Compound  Symmetry  Functional  Result  expt.
InSbSe3  R3m, No. 160  PBE+D3(BJ)  computed minimum direct band gap 0.531 eV  InSbSe3 (Pnma): band gap = 0.92 eV (optical measurement)
wurtzite aluminum antimonide  P63mc, No. 186  PBEsol  volume 29.3 Å³/atom  AlSb (F-43m): volume = 28.86 Å³/atom (diffraction)